Bulk modulus, by material and method

cubic K2PtBr6 (Fm-3m)
- experiment: 15.2 GPa (Brillouin scattering / ultrasonics)
- calculated, r²SCAN: 15.7 GPa
- calculated, r²SCAN+rVV10: 20 GPa

TlSe-type TlS
- experiment: 29 GPa (TlSe type (TlS I), polycrystal, 298 K, high-pressure X-ray diffraction)
- calculated, LDA: 37.23 GPa
- calculated, r²SCAN+rVV10: 34 GPa

rhombohedral B4C (R-3m)
- experiment: 255 GPa
- experiment: 247 GPa
- experiment: 254 GPa (rhombohedral, 298 K)
- calculated, PBE: 226 GPa
- calculated, LDA: 243 GPa
- calculated, PBE0: 240 GPa

FePS3 (C2/m)
- experiment: 61.1 GPa (low-pressure layered honeycomb phase, monoclinic, synchrotron powder XRD)
- calculated, r²SCAN+rVV10: 36.8 GPa

Ca2SiO4 (P21/c)
- experiment: 103 GPa (powder)
- calculated, r²SCAN: 96.5 GPa
- calculated, PBEsol: 93.44 GPa
- calculated, MACE-MPA-0 (machine-learned potential): 86.08 GPa

Bi2Al4O9 (Pbam)
- experiment: 122 GPa (synchrotron powder XRD in diamond anvil cell)
- calculated, PBEsol: 113 GPa
- calculated, r²SCAN: 122 GPa
- calculated, the RPA on the bulk modulus (on r²SCAN's orbitals): 120.7 GPa

AlTi4N3 (P63/mmc)
- experiment: 216 GPa (MAX phase)
- experiment: 185 GPa (sound velocities)
- calculated, HSE06: 223 GPa
- calculated, PBE0: 226 GPa
- calculated, PBE: 198 GPa

ε-Cu3Sn (Pmmn)
- experiment: 113.8 GPa (ultrasonic pulse-echo)
- calculated, r²SCAN+rVV10: 132 GPa
- calculated, PBEsol: 128.8 GPa
- calculated, r²SCAN: 125 GPa